With HSE06, we obtain for WRh2Al [P4/mmm] a Debye temperature (elastic) of 495.1 K.

With PBEsol, we obtain for MnCo3 [P-6m2] (remark: doubtful) a magnetic moment per atom of 0.62 μB per atom. Measurements on Co0.75Mn0.25 (alloy, Fm-3m) find a saturation moment per atom of 0.5 μB (magnetisation).

With r²SCAN+D3(BJ), we obtain for PtNb2S6 [C2/m] a volume of 19.2 Å³/atom.

Calculations on C$_{20}$H$_{14}$N$_2$S$_6$ [#14] (under 1.5 GPa) with r²SCAN+D3(BJ) yield a computed energy band gap of 0.81 eV.

With r²SCAN, we obtain for 6H-Ba$_4$Ta$_2$O$_9$ [#176] (under 12 GPa) a volumetric change of -10.60 %.

Calculations on trigonal SrPbZn₂O₂S₂ [P3m1] (uniaxial [112̄0] strain of +2.4%) with rev-vdW-DF2 yield a median energy of optical transitions of 5.394 eV, an E$_{strained}$ − E$_{unstrained}$ of 2.554 meV atom⁻¹ and a uniaxial stress (tension positive) of 1.811 GPa.

With HISS, we obtain for USiS [P4/nmm] (+2.4% biaxial strain in the (001) plane) a maximum local spin moment of 1.866 Bohr magnetons.

With r²SCAN+rVV10, we obtain for manganese triiodide [#193] (two-up, two-down spin sequence) a maximum local spin moment of 4.041 Bohr magnetons and an energy relative to the solution from a ferromagnetic initial guess of 55.88 meV per Mn atom.

Calculations on LuB$_2$C$_2$ [#127] with PBEsol yield a formation energy per atom of -0.44 eV atom⁻¹.

With r²SCAN, we obtain for ordered Ga$_{0.25}$Al$_{0.75}$P$_{0.5}$As$_{0.5}$ [#35] a volume of 21.6 Å³/atom.

Calculations on ordered WReS$_{1.5}$Te$_{2.5}$ [#156] with optB88-vdW (remark: doubtful: it includes the strain energy of another functional's geometry) yield a formation energy per atom of -0.13 eV atom⁻¹.

Calculations on In$_3$Al$_2$N$_2$As$_3$ [#160] ((0001) biaxial strain, ε = +2.4%) with HSE06 yield a computed energy band gap of 0.00 eV.

Calculations on copper aluminum disulfide [#160] with HSE06 yield a computed energy band gap of 2.35 eV. When CuAlS2 (chalcopyrite, I-42d) is measured, the band gap is 3.5 eV (298 K).

Calculations on CsHgInF$_6$ [#149] with PET-MAD-S 1.6 (machine-learned potential) yield an elastic stiffness constant C$_{44}$ of 10.18 GPa, an isotropic Poisson ratio (VRH) of 0.374, a longitudinal sound speed in the polycrystalline material of 2.752 km s⁻¹, a polycrystalline transverse sound velocity of 1.233 km s⁻¹ and a Debye temperature (elastic) of 148.8 K.

Calculations on CoNi$_2$CuSn$_4$ [#156] ([0001], [11$\bar{2}$0] shear strain component = +2.25%) with r²SCAN yield an average nearest-neighbor distance of 2.544 Å, a shortest Ni–neighbor distance in the first coordination shell of 2.506 Å and a distance from Ni to its farthest first-shell neighbor of 2.648 Å.

Calculations on half-Heusler VCoGe with AM05 (remark: doubtful) yield a hole eff. mass (directional harmonic avg.) of 1.480 m_0.

With mTASK, we obtain for BaZnPb$_6$ [#123] (in the unit cell of BaZnIn$_6$) (remark: doubtful) a density of electronic states g(E) within roughly 0.2 eV on either side of the Fermi level of 0.340 states/eV per atom.

Calculations on Sn3Cl4Br2 [P-3m1] with HSEsol yield a computed energy band gap of 2.81 eV.

With HSE06, we obtain for Mg$_2$CuInSe$_4$ [#82] (under 6 GPa) a computed energy band gap of 2.28 eV.

Calculations on C11b Cr$_2$Al [#139] (under 4 GPa) with PBEsol yield a volume of 12.0 Å³/atom.

With PBEsol+DMFT, we obtain for CoNi7B4 [Amm2] a computed energy band gap of 0.00 eV.

With r²SCAN, we obtain for Mn$_2$Pt$_3$Au$_3$ [#47] a volume of 15.9 Å³/atom.

With PBEsol+DMFT, we obtain for Ni3B2 [P4/mbm] (at 6 GPa) a maximum dynamically screened moment of a d shell in the paramagnetic state of 0.083 Bohr magnetons, a largest instantaneous d-electron local moment of 1.049 Bohr magnetons and a mass enhancement m*/m of 1.262.

With EAM (force field), we obtain for PdAgCu$_3$ [#15] an isotropic shear modulus μ (Hill approximation) of 24.89 GPa, a polycrystalline Young's modulus (Hill) of 70.26 GPa, an isotropic Poisson ratio (VRH) of 0.411, a longitudinal sound speed in the polycrystalline material of 4.108 km s⁻¹, a polycrystalline transverse sound velocity of 1.595 km s⁻¹ and a Debye temperature (elastic) of 224.7 K.